[PBEsol] PdAu (P2/m), (001) surface, 18.4 Å film: computed energy gap = 0.00 eV
[SCAN] Al2Ru (No. 225): computed energy gap = 0.00 eV [measured: Al2Ru (Fddd): band gap = 0.3 eV (polycrystal, 95% dense, Arrhenius fit of resistivity above 500 K)]
[PBEsol] MoTa(100) (No. 65), 9.7-Å-thick slab: computed energy gap = 0.00 eV
[HSE06] CCaMgO6Si (No. 146): computed energy gap = 6.05 eV
[HSE06@PBE] PtS3SeSn (No. 6), two-dimensional structure, 2-layer slab: computed energy gap = 1.70 eV
[HSE06] GaInSe3 (No. 160): computed energy gap = 1.15 eV
[LDA] GeSe2Sn (No. 11), two-dimensional structure, 3-layer slab: computed energy gap = 0.67 eV
[r²SCAN] anti-K2NiF4-type Bi2Ca4O: computed energy gap = 1.20 eV
[PBE] GeSe4Sn (No. 12), two-dimensional structure, 2-layer slab: computed energy gap = 0.15 eV
[r²SCAN] Bi3Cl3Cs4 (No. 8): computed energy gap = 0.00 eV
[PBE] cubic O3SrTi: computed energy gap = 1.77 eV [measured: band gap = 3.24 eV (powder, diffuse reflectance)]
[r²SCAN] Pt(110), 7.0-Å-thick slab: computed energy gap = 0.00 eV [measured: bulk Pt (Fm-3m): band gap = 0 eV (a metal, no gap)]